Simulation summary

Crystal, Space group, Theory, Result, measured
RbV3(SO4)2(OH)6 jarosite, -, r2SCAN+U, calculated lowest direct bandgap 1.49 eV, -
RbTlPbS2, "P21/m, no. 11", DFT-HSE06, calculated lowest direct bandgap 1.60 eV, -
BeGaAsTe, P1, DFT-HSE06, calculated lowest direct bandgap 2.18 eV, -
BaSrHg2O4, "R-3m, no. 166", DFT-r2SCAN, calculated lowest direct bandgap 2.91 eV, -
IrSCl3, P21, DFT-HSE06, calculated lowest direct bandgap 3.24 eV, -
AgInS2, Pna21, DFT-HSE06, calculated lowest direct bandgap 1.67 eV; density ρ 4.78 g/cm3; E_compound − E_competing phases -64 meV atom⁻¹, "band gap 1.94 eV (powder, diffuse reflectance); AgInS2 (chalcopyrite, I-42d): density 5 g/cm³ (X-ray)"
orthorhombic LuFeO3, "Pnma, no. 62", r2SCANh, calculated lowest direct bandgap 3.11 eV; density ρ 8.53 g/cm3, "optical gap 2.06 eV (taking the gap as direct, at an unstated temperature, from a Tauc plot of absorbance, on a powder), density 8.46 g/cm³ (single crystal, X-ray density, X-ray diffraction)"
Cs2CuPaSe4, Fddd, DFT-HSE06, calculated lowest direct bandgap 2.16 eV, -
gamma-tellurium dioxide, "P212121, no. 19", DFT-r2SCAN, calculated lowest direct bandgap 3.66 eV, "TeO2 (alpha-TeO2 (paratellurite), P41212): smallest direct gap 3.79 eV (powder, diffuse reflectance spectroscopy)"
Na2Se (sodium selenide), "Pnma, no. 62", DFT-HSE06, calculated lowest direct bandgap 2.62 eV, -
Hf3Zr3N8, "R-3m, no. 166", DFT-HSE06, calculated lowest direct bandgap 1.90 eV, -
Cs2WO4 (cesium tungstate), "P-3m1, no. 164", DFT-HSE06, calculated lowest direct bandgap 6.18 eV, -